DFT results

Calculations on Bi2O2Se (bismuth oxyselenide) (I4/mmm, #139) with GGA-PBEsol yield a volume per atom of 18.3 A^3/atom. Experiment gives Bi2O2Se (I4/mmm) a volume of 18.49 Å³/atom (diffraction). With GGA-PBEsol, we obtain for a thin film exposing the (110) face of CdO (cadmium monoxide) (about 9 Å thick, with Cu for the outermost Cd) a vacuum work function of 5.70 eV.